First-principles data

According to r2SCAN meta-GGA, P-Ti3AlC has a N(E) within ~0.4 eV of E_F of 0.642 states/eV per atom, a VRH shear modulus G of 106.4 GPa, a Hill-averaged Young's modulus of 261.8 GPa, an elastic stiffness constant C11 of 333.6 GPa, an elastic stiffness constant C12 of 75.78 GPa and an elastic stiffness constant C44 of 93.55 GPa. Experiment gives it a shear modulus of 83.4 GPa (powder) and a Young's modulus of 208.9 GPa (powder).

According to r2SCAN meta-GGA, Rh4Au (I4/m, No. 87) has a N(E) within ~0.4 eV of E_F of 1.426 states/eV per atom and an ω_max(Γ) of the simulation cell of 222.6 cm-1.